formula  symmetry  system  experimental value  method  remark  result
Al2Ga2NP3  Cm  -  -  SCAN+rVV10  doubtful: it includes the strain energy of another functional's geometry  E_form -0.62 eV per atom
Mn3Ge  Pm-3m  +1.5% [001] uniaxial strain  Mn3Ge (P63/mmc): ordered moment 2.2 μB (for Mn, give or take 0.1, at 10 K, by polarised neutron diffraction, on a single crystal)  TM  -  DOS within ~0.2 eV of EF 1.027 states/eV per atom; avg. Fermi velocity vF 2.059 10⁵ m/s; spin polarization near EF 44.91 %; largest local magnetic moment (spin contribution) 1.831 Bohr magnetons
CdZrF6  P-31c  -  -  SevenNet-l3i5 (machine-learned potential)  without LO-TO splitting  top zone-centre optical mode 601 cm-1
CuRu5Nb4  C2/m  -  -  r2SCAN  -  computed E_gap 0.00 eV
Al3Pt2  P-3m1  -  -  EV93  -  DOS within ~0.2 eV of EF 0.174 states/eV per atom
CsYbO2  R-3m  -  -  r2SCAN  4f levels left out  reciprocal of the direction-averaged inverse hole effective mass 1.146 m_e
C12H14Ru  P212121  at 4.5 GPa  -  HSE06+D3(BJ)  doubtful: the cell isn't fully relaxed  lowest ω_opt(Γ) (< 0 if imaginary) 52.71 cm-1
Ca2Ge3O8  C2/m  -  -  HSE06  -  E_form -2.27 eV per atom
fcc copper  -  -  longitudinal speed of sound 5010 m/s (298 K, rolled), transverse speed of sound 2.26 km/s (polycrystal, 293 K), Debye temperature 342 K (value at absolute zero)  EAM (force field)  -  longitudinal acoustic velocity (polycrystalline average) 4.753 km s⁻¹; vt (polycrystal) 2.317 km s⁻¹; ΘD (elastic) 340.3 K
Al2Ba3Ge2  Immm  -  -  HSE06  without LO-TO splitting  top zone-centre optical mode 373 cm-1
Al2Cu2AgRh3  Pmmm  -  -  PBEsol  -  volume 13.2 Å3/atom
SnMgPb2Se2S2  Pm  -  -  PET-MAD-S 1.6 (machine-learned potential)  -  lowest ω_opt(Γ) (< 0 if imaginary) 25.09 cm-1
A15 PdV3  -  -  volume 14.07 Å³/atom (diffraction)  PET-OMAD-S (machine-learned potential)  -  volume 13.4 Å3/atom
Zn2CuAu  Pmmn  -1.6% biaxial strain parallel to (001)  -  HSE06  -  computed E_gap 0.00 eV
Mo6Ti7  R-3m  -  -  MACE-MPA-0 (machine-learned potential)  -  volume 16.9 Å3/atom
Ag4Cl2IBr  Ama2  -  -  r2SCAN  -  E_form -0.51 eV per atom
SnMo6Si  P4/mmm  -  -  PET-MAD-S 1.6 (machine-learned potential)  -  elastic stiffness constant C44 75.85 GPa; Poisson's ratio (Voigt–Reuss–Hill average) 0.362; longitudinal acoustic velocity (polycrystalline average) 5.503 km s⁻¹; vt (polycrystal) 2.561 km s⁻¹; ΘD (elastic) 343.3 K
CaPS3  R-3  -  -  PET-OMAD-S (machine-learned potential)  doubtful: it includes the strain energy of another functional's geometry  E_form -1.06 eV per atom
PbCdSn2Se4  P-1  -  -  r2SCAN  -  volume 26.7 Å3/atom
ZnTe (zinc telluride)  R3m  -  ZnTe (F-43m): band gap 2.26 eV (bulk), shear modulus 23.5 GPa, Young's modulus 61.1 GPa  PBE0-1/3  -  computed direct gap Eg,dir 3.445 eV; Hill shear modulus 24.90 GPa; Hill-averaged Young's modulus 64.01 GPa; elastic stiffness constant C11 85.70 GPa; elastic stiffness constant C12 35.62 GPa; elastic stiffness constant C13 26.74 GPa
YSc2Se  R3m  -  -  r2SCAN  -  crystal density 4.181 g/cm3; nearest-neighbor distance averaged over all atoms 2.884 Å; a-axis lattice constant 3.663 Å; unit-cell edge length c 26.43 Å; Y-site bond length averaged over the 6 nearest neighbours 3.455 Å
CuCo5Pt2  Cmmm  -  -  HSE06  doubtful: it includes the strain energy of another functional's geometry  E_form -0.21 eV per atom
Al2In3P4As  R3m  -  -  r2SCAN  -  a-axis lattice constant 4.075 Å; unit-cell edge length c 50.10 Å; crystal density 4.129 g/cm3; nearest-neighbor distance averaged over all atoms 2.451 Å
C20H17ClN2O4  P1  at 4.5 GPa  -  DD-PBE0  -  computed E_gap 4.88 eV
Cu4Ti3  I4/mmm  -2.4% [001] uniaxial strain  unstrained Cu4Ti3 (I4/mmm): volume 13.86 Å³/atom (diffraction)  PBEsol  -  volume 13.4 Å3/atom
WTa3  Immm  -  -  HSE06  -  volume 17.5 Å3/atom
Cd3SbBr3  Pm-3m  -3.6% biaxial strain parallel to (111)  -  SCAN  -  volume 27.1 Å3/atom
Ge7Si2C  R3m  at 6 GPa  -  PET-MAD-S 1.6 (machine-learned potential)  -  volume 18.7 Å3/atom
Pt5Fe  C2/m  +1% biaxial strain parallel to (100)  -  PET-OMat-S (machine-learned potential)  -  strain energy Es 2.120 meV per atom; mean in-plane stress σ∥ (positive = tensile) 2.167 GPa
CrZn12  Im-3  on the lattice of CrAl12  -  HSE12s  -  magnetic moment 0.32 μ_B/atom
AgCoLa2  P21/m  -1.5% [010] uniaxial strain  -  r2SCAN  -  volume 25.3 Å3/atom
AsS3F  Pc  on the lattice of PS3F  -  rev-vdW-DF2  -  average electron effective mass 0.55 m_e